Computed values

r2SCAN meta-GGA gives Mo4Si3Ge (C2/m) a heat of formation of -0.11 eV/atom.

BEEF-vdW predicts that tetragonal ordered Mg$_{0.2}$Cd$_{0.8}$Se (#119) has an elastic-constant Debye temperature T$_{D}$ of 186.7 K.

r2SCAN meta-GGA gives FeB-type MnB (Pnma) a near-Fermi-level density of states (DOS, window half-width ≈ 0.2 eV) of 0.215 states/eV per atom, a spin polarization ratio near the Fermi energy of -20.17 % and a highest spin magnetic moment among all atomic sites of 2.226 Bohr magnetons.

HSE06 hybrid DFT predicts that triclinic Bi1 Br3 Cd1 Cl3 Rb1 (#1) has a theoretical E$_{g}$ of 4.60 eV.

PET-OMAD-S (machine-learned potential) predicts that monoclinic Cu2 Mg1 S2 Se2 Si1 (#5) has a heat of formation of -0.63 eV/atom.

HSE06 hybrid DFT gives monoclinic Br2 Cl2 Cs1 Cu2 Tl1 (#5) (remark: doubtful: it relaxed to a cell whose proportions differ from the given one's by over 8%) a maximum phonon frequency at Γ (simulation cell) of 384.1 cm⁻¹ and a ΔE$_{mix}$ vs. I222 CsTlCu$_{2}$Cl$_{4}$ and I222 CsTlCu$_{2}$Br$_{4}$ of 2.83 meV atom⁻¹.

DFT (PBEsol) predicts that trigonal Cs1 H6 Ir1 Pb1 (#156) has an incompressibility of 21 GPa.

r2SCAN meta-GGA predicts that hexagonal Be1 Rb1 Sb1 (#187) has a volumetric mass density of 4.001 g cm⁻³, an average nearest-neighbor distance ⟨d$_{NN}$⟩ of 2.893 Å, a lattice parameter along the a axis of 4.241 Å, a lattice constant c of 5.762 Å and an average of the 12 shortest interatomic distances from the Rb site of 3.781 Å.

DFT-LDA gives cubic cadmium selenide (#216) a volume per atom of 27.5 Å³ per atom. When CdSe (P63mc) is measured, the volume is 28.05 Å³/atom (diffraction).

r2SCAN-L gives Nb2Rh2BiSb (P-4m2) a theoretical E$_{g}$ of 0.00 eV.

r2SCAN+D3(BJ) gives chalcopyrite cadmium tin phosphide ([110], [001] shear strain component = +4.5%) a theoretical direct gap E$_{g}$,dir of 0.714 eV. Experimentally, unstrained CdSnP2 (chalcopyrite, I-42d) has a band gap of 1.17 eV.

r2SCAN meta-GGA predicts that tetragonal ordered SrS$_{0.2}$Se$_{0.8}$ (#139) has a total (electronic + ionic) dielectric constant of 10.7.

r2SCAN+D4 predicts that monoclinic ordered Cd$_{0.25}$Hg$_{0.25}$Zn$_{0.5}$Te$_{0.5}$Se$_{0.5}$ (#8) (remark: doubtful: it includes the strain energy of another functional's geometry) has a ΔE$_{mix}$ vs. Cm CdHgZn$_{2}$Te$_{4}$ and Cm CdHgZn$_{2}$Se$_{4}$ of 12.62 meV atom⁻¹.

PET-MAD-S 1.6 (machine-learned potential) gives double perovskite CaHe$_{2}$ZrF$_{6}$ a longitudinal sound velocity v$_{l}$ (polycrystalline) of 5.266 km/s, a polycrystalline shear wave velocity of 2.432 km/s and an elastic-constant Debye temperature T$_{D}$ of 324.6 K.

DFT-LDA gives trigonal Ge2 Si1 (#156) (-0.75% (0001) biaxial strain) a volume per atom of 21.1 Å³ per atom.

HSE06 hybrid DFT predicts that trigonal ordered LiBa$_{0.5}$Sr$_{0.5}$P (#164) has a theoretical E$_{g}$ of 1.71 eV.

r2SCAN meta-GGA predicts that orthorhombic nickel monoaluminide (#59) has a heat of formation of -0.62 eV/atom. As measured, NiAl (β, Pm-3m) has a formation enthalpy of -118.5 kJ/mol, or -0.6141 eV/atom.

optPBE-vdW gives rhombohedral C1 La5 (#166) a volume per atom of 32.7 Å³ per atom.

DFT (PBEsol) predicts that tetragonal Ag1 Cu2 Y3 (#123) has a room-temperature resistivity of 21.6 μΩ·cm.

r2SCAN meta-GGA gives tetragonal Na2 Nb1 O4 Rb1 (#121) an incompressibility of 43 GPa.

HSE06 hybrid DFT gives Pb2HgS2Se (P-3m1) a m$_{e}$* of 0.21 m_0.

DFT-LDA predicts that tetragonal Be2 Bi1 Li2 P1 (#99) has a theoretical direct gap E$_{g}$,dir of 0.581 eV.

DFT (PBEsol) gives tetragonal Al3 Co1 (#123) (fixed TiAl$_{3}$ cell) a basal-plane ρλ of 9.474 10⁻¹⁶ Ω m² and a ρλ along the c-axis of 9.851 10⁻¹⁶ Ω m².

HSE12s gives VInSbF6 (P3) (-1% biaxial strain in the (0001) plane) a highest spin magnetic moment among all atomic sites of 2.416 Bohr magnetons.

PET-OMat-S (machine-learned potential) gives orthorhombic ordered Mg$_{0.5}$Hg$_{0.5}$S$_{0.75}$Te$_{0.25}$ (#65) an incompressibility of 61 GPa.

DFT (PBEsol) gives rhombohedral In1 Lu2 N5 Sc2 (#160) a volume per atom of 12.2 Å³ per atom.

DFT (PBEsol) predicts that RbNaHgF6 (P312) (on the lattice of CsNaHgF6) (remark: without LO-TO splitting) has an ω$_{max}$(Γ) of 436 cm⁻¹.

DFT (PBEsol) predicts that tetragonal Au1 C2 K1 (#131) has a theoretical E$_{g}$ of 1.86 eV.

HSE12s gives fluorite-type PtAl2 (Fm-3m) (-1.2% uniaxial strain along [001]) a lowest optical-branch frequency at the BZ center (negative for an imaginary mode) of 237.1 cm⁻¹.

DFT-LDA predicts that cubic Ir7 Ru1 (#225) has a volume per atom of 13.7 Å³ per atom.

rev-vdW-DF2 gives RbKLiAs (P21/m) a heat of formation of -0.48 eV/atom.

MS1 predicts that orthorhombic ordered Sn$_{0.5}$Si$_{0.5}$O$_{2}$ (#17) has a harmonic average of the effective mass of holes over crystal directions of 2.660 m_0.